Computed values

According to DFT-PBEsol, tetragonal TiNi4 (I4/m, no. 87) has a volume per atom of 11 A^3/atom. At the MACE-MPA-0 (machine-learned potential) level, trigonal MgYIr2Ga2 (P-3m1, no. 164) (+1% biaxial strain in the (0001) plane) shows a minimum optical phonon frequency ω_min at the Γ point (imaginary modes negative) of 49.43 cm⁻¹. At the HSEsol level, tetragonal TiSiC2 (P-4m2, no. 115) shows a computed bandgap energy of 1.5 eV. At the DFT-r2SCAN level, orthorhombic ordered CsLi2P0.5Sb0.5 (Pmm2, no. 25) shows a ΔH_f of -0.7 eV atom⁻¹. According to PBEsol0, cubic HfAuAl (F-43m, no. 216) has a computed bandgap energy of 1.7 eV. According to DFT-PBEsol, tetragonal Ta3Cr (P4/mmm, no. 123) (+2% biaxial strain in the (100) plane) has a minimum optical phonon frequency ω_min at the Γ point (imaginary modes negative) of 92.37 cm⁻¹. At the DFT-PBEsol level, tetragonal CoPt8 (I4/mmm, no. 139) shows a v_t (polycrystal) of 2.162 km/s and a θ_D from the mean sound velocity of 295.8 K. According to DFT-PBEsol, rhombohedral Li2AgBiBr6 (R3, no. 146) (+2% biaxial strain in the (0001) plane) has a volume per atom of 27 A^3/atom. At the HSE12 level, trigonal BaTiP2O8 (P-3m1, no. 164) shows a computed lowest direct bandgap of 4.718 eV. At the DFT (LDA) level, rhombohedral RbZn2BO3Cl2 (R32, no. 155) shows a computed bandgap energy of 3.8 eV. In experiments on RbZn2BO3Cl2 (R32), the optical gap is 6.26 eV (UV absorption). According to DFT-r2SCAN, monoclinic ordered Ta0.5Nb0.5As (Pc, no. 7) has an average nearest-neighbor distance around Ta (CN = 6) of 2.621 Å and an average nearest-neighbor distance around Nb (CN = 6) of 2.623 Å. At the rVV10 level, trigonal HgAsP (P3m1, no. 156) shows a volume per atom of 26 A^3/atom. According to rigid-ion Morse (force field), Mg4ZnO5 (I4/mmm) (-1.2% biaxial strain in the (001) plane) has an energy relative to the unstrained structure of 2.941 meV/atom and a mean in-plane stress (negative in compression) of -4.295 GPa. According to r2SCAN+D3(BJ), ScIn2Ga2N5 (R3m) has a computed lowest direct bandgap of 0.946 eV. According to DFT-PBEsol, cubic RuRh7 (Fm-3m, no. 225) has a ΔH_f of 0.0 eV atom⁻¹. At the SCAN level, orthorhombic ZrCd2 (Fddd, no. 70) (on the lattice of ZrSn2) shows a density of states within about 0.2 eV of the Fermi energy of 1.052 states/eV per atom. According to rev-vdW-DF2, monoclinic LiSeSbS (Pm, no. 6) has a Hill-averaged shear modulus G_H of 15.40 GPa, a Hill Young's modulus E_H of 39.76 GPa, an isotropic Poisson ratio (VRH) of 0.291, a v_L (polycrystal) of 3.526 km/s, a v_t (polycrystal) of 1.914 km/s and a θ_D from the mean sound velocity of 221.4 K. At the DFT-HSE06 level, Mg2BeBN3 (P63/mmc) shows a computed bandgap energy of 4.3 eV. At the DFT (LDA) level, monoclinic ordered LiTlS0.5Te1.5 (C2, no. 5) (remark: doubtful: it includes the strain energy of another functional's geometry) shows a ΔH_f of -0.5 eV atom⁻¹. According to TASK, orthorhombic YTaN2O (Fmm2, no. 42) has an electron effective mass m* of 0.47 m₀. According to DFT-PBEsol, orthorhombic Pd2GeSb (Pmc21, no. 26) (on the lattice of Rh2GeSb) has a density of states within about 0.2 eV of the Fermi energy of 0.451 states/eV per atom. According to DFT-r2SCAN, cubic MnNi7 (Fm-3m, no. 225) (-1.5% biaxial strain in the (001) plane) has a magnetization M of 1.1 μB/atom. According to DFT (LDA), tetragonal ordered K0.5Rb0.5CaAs0.5Sb0.5 (P4mm, no. 99) has a volume per atom of 35 A^3/atom. At the optB88-vdW level, tetragonal BaAl2PtAu (I4mm, no. 107) shows a volume per atom of 23 A^3/atom.